Compound; Space group; Case; measured; Method; Remark; Result
Bi₃B₅O₁₂; Pnma, no. 62; -; -; HSE; -; calculated least direct gap 4.91 eV
AlTlSiO₄; P2₁/c, no. 14; -; -; r²SCAN; -; "electronic permittivity 3.13; lowest optical vibration at Γ 21 cm⁻¹; highest vibration at Γ, with the longitudinal shift 1195 cm⁻¹"
CaSrSi; Pnma, no. 62; -; volume = 30.63 Å³/atom (diffraction); HSE; -; volume 30.4 Å³ per atom
rock-salt calcium selenide; Fm-3m, no. 225; point defect Heᵢ; -; r²SCAN; -; change of the cell's net moment with one He atom added 0.00 μB
Al₄NiSc₂Si₂; I4/mmm, no. 139; -; -; r2SCAN+rVV10; -; "density 3.53 g/cm³; energy above competing phases 7 meV/atom; cohesive energy 4.82 eV/atom; states at Fermi level 0.32 per eV per atom"
KCuThS3; Cmcm; -; -; HSE; -; formation energy -1.65 eV per atom
Ni₅Ge₂; P6₃cm, no. 185; point defect Fᵢ; -; GGA-PBEsol; -; change of the cell's net moment with one F atom added 0.00 μB
Rb₂Ti₄O₉ (rubidium tetratitanate); C2/m, no. 12; -; -; an optimally tuned hybrid (PBE-based); -; "tuned share of exact exchange at short range 24.4 %; spread of the Wannier function that it's tuned on 1.32 Å²"
Ca2Ge; Pnma; -; -; r2SCAN+rVV10; -; magnetic moment 0.00 μB per atom
CoVSi; Pnma, no. 62; -; -; r²SCAN; -; calculated least direct gap 0.18 eV
La4Al2O9; P21/c; -; -; r2SCAN+U ΔSCF, scaled to measurement; -; estimated energy of Ce³⁺'s lowest 4f-5d absorption 3.12 eV
CsSbSe2; P21/c; -; density = 4.92 g/cm³ (direct density measurement); r2SCAN+rVV10; -; "density 4.87 g/cm³; energy above competing phases -19 meV/atom; cohesive energy 3.09 eV/atom"
TaW3B4; Pmm2; -; -; r²SCAN; -; "mean surface energy of the equilibrium shape 2.70 J/m²; flatness of the equilibrium shape 1.04; elongation of the equilibrium shape 1.01; sphericity of the equilibrium shape 0.92; formation energy of a 5 nm particle -0.266 eV per atom"
CdCu₂O₄; I4₁/a, no. 88; -; -; r2SCAN+U; -; volume 10.7 Å³ per atom
NbTi₂O₆; P4₂/mnm, no. 136; point defect V_{O}⁰, O-rich; -; r²SCAN; -; formation energy 5.92 eV
RbCuSe4; P212121; neutral Cu vacancy, Cu-rich; -; r²SCAN; -; formation energy 1.07 eV
2H-copper(I) aluminate; P6₃/mmc, no. 194; -; -; r²SCAN; no self-trapped carrier was found; hole self-trapping energy 0.00 eV
La₂Sr₂O₅; Cmcm, no. 63; -; -; PBE0; -; band gap by PBE0 5.23 eV
TlI (thallous iodide); Cmcm, no. 63; -; volume = 38.86 Å³/atom (diffraction); optB86b-vdW; -; volume 38.6 Å³ per atom
CaNiAl2; Cmcm; interstitial He; -; r²SCAN; -; change of the cell's net moment with one He atom added 0.00 μB
AlB2-type zirconium diboride; -; -; volume = 10.18 Å³/atom (diffraction); r2SCAN+rVV10; -; volume 10.2 Å³ per atom
AuLaBaS₃; Cmcm, no. 63; -; -; r²SCAN; -; formation energy -1.88 eV per atom
(112) Pd₄Sr₃P₄ surface; Pmmm, no. 47; -; -; r²SCAN; -; "adsorption energy of H by r2SCAN -0.27 eV; adsorption energy of S by r2SCAN -1.253 eV; adsorption energy of H less that of S by r2SCAN 0.98 eV"
(111) NiMnAs surface; Pnma, no. 62; -; -; r²SCAN; -; work function 4.49 eV